First-principles data

PET-MAD-S 1.6 (machine-learned potential) gives a neutral Ag-on-Mo antisite defect (14-fold site) in monoclinic Mo3Ag in #10 (Mo-rich limit, 24-atom supercell) a defect formation energy of -0.12 eV.
PBE predicts that Ru (0001) (4.3 Å slab) has a density of states within about 0.2 eV of the Fermi level of 1.388 states/eV per atom.
r²SCAN gives K4AgAuBi2 in C2/m a hole mass (harmonic mean over directions) of 1.246 m_e.
PBEsol predicts that monoclinic Hf2N2O in #15 has a volume of 12.2 Å³ per atom.
MACE-MPA-0 (machine-learned potential) predicts that rhombohedral MgFeO2 (11-20) in #166 (7.4 Å slab) has a surface energy of 1.58 J/m².
PBE predicts that the (001) surface of Na4SnS4 in P-421c (3.5 Å film) has a surface energy of 0.30 J/m².
PBE predicts that monoclinic Si2GeN4 (010) in #11 (4.5 Å slab) has a calculated band gap of 0.58 eV.
r²SCAN predicts that orthorhombic CoNiGeSi (110) in #25 (8.9 Å slab) has a density of states within about 0.2 eV of the Fermi level of 0.605 states/eV per atom.
HSEsol predicts that rhombohedral K2O6BrCl in #160 has a calculated widest gap near the Fermi level of 5.931 eV and a calculated gap between filled and empty levels of 5.931 eV.
PBEsol predicts that a neutral Zn interstitial in rhombohedral Mg2CdZn2O5 in #160 (30-atom supercell) has a largest shift of a host atom of 2.244 Å.
LDA predicts that trigonal Zn3SSe2 (11-20) in #156 (4.0 Å slab) has an electron affinity of 3.44 eV.
PBE0@PBE predicts that rhombohedral NaLaOSe in #160 has a calculated smallest direct gap of 3.721 eV.
PBEsol predicts that rhombohedral NiAl3 (11-20) in #166 (8.6 Å slab) has a surface energy of 1.54 J/m².
MACE-MPA-0 (machine-learned potential) predicts that AlTaO4 in Cmmm has a volume of 10.6 Å³ per atom. In the lab, AlTaO4 (C2/m) shows a volume of 11.73 Å³/atom (diffraction).
PBEsol predicts that Ga substituting for Si (site 1 of 2) in 6R-CaSi2 in R-3m (1 in 16) has a density of states within about 0.4 eV of the Fermi level of 0.181 states/eV per atom.
GFN1-xTB (tight binding) predicts that CuAu-ordered InGaP2 in P-4m2 has a volume of 24.1 Å³ per atom.
GFN1-xTB (tight binding) gives monoclinic ordered Ge0.9Sn0.1 in #8 a volume of 25.1 Å³ per atom.
PBE+D3(BJ) predicts that an isolated sheet of monoclinic VSn2S3Se3 in #8 (2 monolayers) has a net moment of 0.11 μB per atom.
PBEsol gives MnFe in Pm-3m an energy of formation of 0.08 eV per atom.
PBE predicts that trigonal AgCuBr2 in #156 (remark: without LO-TO splitting) has a top optical phonon of 156 cm⁻¹.
HSE06@PBE predicts that an isolated sheet of 2H-SnS2 in #164 (1-layer) has an electron affinity of 4.93 eV. In the lab, SnS2 (P-3m1) shows an electron affinity of 4.16 eV (single crystal, 300 K, slight surface contamination, possible band bending, XPS and IPES).
HSEsol predicts that a neutral Mg vacancy (site 1 of 2) in monoclinic Mg2CdHgTe4 in #6 (32-atom supercell) (remark: doubtful: the k-mesh, or the interpolation on it, may be too coarse) has a calculated widest gap near the Fermi level of 1.061 eV, a net spin moment of the cell of 2 μB and a largest spin moment on one atom of 0.135 μB.
PBE gives a neutral W vacancy in orthorhombic W2MoSi6 in #69 (27-atom supercell) a density of states within about 0.4 eV of the Fermi level of 0.165 states/eV per atom.
PBE predicts that a substitutional Cd impurity at the In site (next to 3 As and 1 P) in trigonal InGaPAs in #156 (substitution level 1/8) (remark: doubtful: it includes the strain energy of another functional's geometry) has a substitution energy of 0.61 eV.